Computed values

When unstrained SiC (R3m) is measured, the volume is 10.33 Å³/atom (diffraction). GFN1-xTB (tight binding) gives tetragonal SiC (I-4m2) (-1% biaxial strain parallel to (001)) a volume per atom of 11.4 A^3/atom.